crystal, space group, system, expt., functional, remark, result
ordered InTe₀.₅Se₀.₅, #156, -, -, r2SCAN+D3(BJ), -, volume per atom 32.7 Å³ per atom
GaAl3AsSb3, R3m, "(11-20) surface, 6.5 Å film", -, DFT-LDA, -, ionization potential (IP) 5.02 eV
Mg6CdZnO8, P4/mmm, "neutral Cd-on-Mg antisite (site 2 of 3), 32-atom cell, from the pure elements", -, MACE-MPA-0 (machine-learned potential), -, formation enthalpy 4.23 eV
ordered Sn₀.₁₈₇₅Si₀.₁₈₇₅Ge₀.₆₂₅, #44, -, -, GGA-PBE, -, a-axis lattice constant 8.332 angstrom; b 8.334 angstrom; lattice parameter c 11.70 angstrom
AuCuSn2, Imm2, "(010) surface, 10.5 Å film", -, r²SCAN, -, E_vac − EF 4.63 eV
CdGeI₄, #6, "nanosheet, layer count 3", -, DFT-LDA, -, electron affinity (EA) 3.89 eV
GeSi7, Cmm2, "(010) surface, 14.2 Å film, hydrogen-capped", -, GGA-PBE, -, electron affinity (EA) 3.95 eV
Bi₃SbSe₆, -, nanosheet, -, GGA-PBEsol, doubtful, electron affinity (EA) 5.08 eV
zinc-blende magnesium selenide, -, "(110) surface plane, 6.3 Å thick film", "bulk MgSe (zinc blende, F-43m): band gap = 4.05 eV (300 K)", GGA-PBEsol, -, calculated Eg 2.60 eV
Zn2SiGeN4, Pc, -, -, SCAN, -, hole conductivity effective mass (directional harmonic mean) 0.717 m0
SrPtSi, #198, "neutral vacancy on the Sr sublattice, 24-atom simulation cell", -, WC, -, electronic DOS in a window of about ±0.4 eV centered on the Fermi energy 0.349 states/eV per atom
Mo₅Ge₃, #140, "substitutional As impurity at the Ge site (next to 2 Ge and 8 Mo), dopant: As, 8.33%", -, GGA-PBE, -, a-axis lattice constant 9.881 angstrom; lattice parameter c 4.999 angstrom; mean dopant-site bond length (CN = 10) 2.660 angstrom; volume change per atom 0.039 %
2H-VTe2, P63/mmc, -, VTe2 (C2/m): volume = 24.47 Å³/atom (diffraction), DFT-LDA, -, volume per atom 23.9 Å³ per atom
CoAg₂Cu, #12, -, -, SevenNet-0 (machine-learned potential), -, lowest q = 0 optical phonon frequency ν_opt (minus sign if imaginary) 79.04 1/cm
PdNiSi₂, #26, "(010) surface plane, 17.5 Å thick film", -, r²SCAN, -, electronic DOS in a window of about ±0.2 eV centered on the Fermi energy 0.383 states/eV per atom
Mg₂ZnO₃, #164, -, -, PET-OMAD-S+D3(BJ) (machine-learned potential), -, volume per atom 9.3 Å³ per atom